Computed values

crystal & symmetry & system & method & remark & result & measured \\
\hline
hexagonal Pb$_3$NBi & No. 194 & - & r2SCAN & - & density of states within about 0.4 eV of the Fermi energy 0.284 states/eV per atom & - \\
rock-salt ScN & Fm-3m & - & PET-OMat-S (machine-learned potential) & - & B$_0$ 196 GPa & bulk modulus 221 GPa (powder, synchrotron XRD in a diamond anvil cell to 53.9 GPa) \\
FeCoRuGe & F-43m & 1 + 1 superlattice & HISS & - & density of states within about 0.4 eV of the Fermi energy 0.150 states/eV per atom; spin polarisation in the vicinity of the Fermi level 95.88 %; largest single-site spin moment (m$_{max}$) 3.395 μB & - \\
ZnSnO$_3$ (zinc metastannate) & - & two-dimensional crystal & r2SCAN+D3(BJ) & - & theoretical band gap E$_g$ 0.00 eV & - \\
Ba2CuAs & Fm-3m & - & SevenNet-0 (machine-learned potential) & - & G$_H$ 8.75 GPa; E$_{VRH}$ 23.75 GPa; C$_{11}$ 41.87 GPa; C$_{12}$ 20.61 GPa; C$_{44}$ 7.68 GPa; largest normal-mode wavenumber at the simulation cell's Brillouin-zone center 78.39 cm-1 & - \\
GeS2 & I-42d & - & r2SCAN & - & a-axis lattice constant 5.660 Å; unit cell dimension c 9.030 Å; density 3.140 g/cm^3; mean nearest-neighbour distance 2.227 Å; mean Ge–neighbor distance (4 nearest neighbors) 2.227 Å & a = 5.48, c = 9.14 Å (II); GeS2 (orthorhombic, Fdd2): density 3.01 g/cm³ (298 K) \\
cubic CaZrO3 & Pm-3m & - & HSE06 & - & atomic volume 13.8 Å³/atom & volume 12.99 Å³/atom (diffraction) \\
tetragonal Fe$_2$CoNi$_4$W & No. 123 & m/n superlattice, m = 1, n = 1 & HSE06 & - & density of states within about 0.4 eV of the Fermi energy 0.483 states/eV per atom; spin polarisation in the vicinity of the Fermi level 9.40 %; largest single-site spin moment (m$_{max}$) 3.500 μB & - \\
BaLu2O2 & I4/mmm & - & SOGGA & - & density of states within about 0.4 eV of the Fermi energy 0.570 states/eV per atom & - \\
orthorhombic ScHf$_2$As & No. 63 & - & LDA & doubtful: it includes the strain energy of another functional's geometry & heat of formation -0.67 eV/atom & - \\
orthorhombic Ba$_2$Mg$_4$CoPt & No. 38 & m/n superlattice, m = 1, n = 1 & HSE06 & - & theoretical band gap E$_g$ 0.00 eV & - \\
orthorhombic Mo$_2$W$_2$Ir$_2$PtAg & No. 25 & m/n superlattice, m = 1, n = 1 & rSCAN & - & theoretical band gap E$_g$ 0.00 eV & - \\
hexagonal TaZn$_3$ & No. 187 & - & mBEEF & doubtful: it includes the strain energy of another functional's geometry & heat of formation 0.06 eV/atom & - \\
rhombohedral Zr$_3$N & No. 167 & - & SevenNet-l3i5 (machine-learned potential) & - & atomic volume 18.5 Å³/atom & - \\
Cu4TiGeS6 & Cm & - & PET-MAD-S 1.6 (machine-learned potential) & - & Debye temperature (elastic) 302.2 K & - \\
CuCNSe & R3m & - & LDA & - & effective mass of electrons 0.42 mₑ & - \\
tetragonal V$_5$Pd & No. 123 & - & SCAN & doubtful: it includes the strain energy of another functional's geometry & heat of formation -0.11 eV/atom & - \\
A15 Ta$_3$Au & - & - & HSE06 & - & atomic volume 17.7 Å³/atom & volume 17.78 Å³/atom (diffraction) \\
orthorhombic LuHfMnNi$_2$ & No. 59 & m/n superlattice, m = 2, n = 2 & PBEsol & - & theoretical band gap E$_g$ 0.00 eV & - \\
hexagonal RuB (ruthenium monoboride) & No. 187 & - & PBEsol & - & density of states within about 0.4 eV of the Fermi energy 0.299 states/eV per atom & - \\
CdZn2SeTe2 & C222 & - & HSE06 & - & atomic volume 26.0 Å³/atom & - \\
monoclinic Rb$_2$K$_2$AgAuP$_2$ & No. 5 & m/n superlattice, m = 1, n = 1 & HSE06 & doubtful: two programs disagree under PBEsol & hole effective mass (harmonic mean over directions) 1.841 mₑ & - \\
NbMoCN & P-3m1 & 2 + 2 superlattice & TM & - & density of states within about 0.4 eV of the Fermi energy 0.527 states/eV per atom & - \\
tetragonal IrRh$_2$Al$_3$ & No. 123 & - & PBEsol & - & heat of formation -1.04 eV/atom & - \\